| formula | symmetry | case | theory | result | experimental value |
|---|---|---|---|---|---|
| SnCdO3 | Cm, No. 8 | (100) in-plane biaxial strain of -1% | HSE06@PBE | calculated smallest direct gap 1.905 eV | unstrained SnCdO3 (Pnma): band gap = 3.0 eV (powder) |
| Hg2ClI | I4mm, No. 107 | - | rev-vdW-DF2 | hole mass (harmonic mean over directions) 0.730 m_e; shear modulus (Hill average) 6.48 GPa; Young's modulus (Hill average) 17.50 GPa; elastic constant C11 17.43 GPa; elastic constant C12 15.56 GPa | - |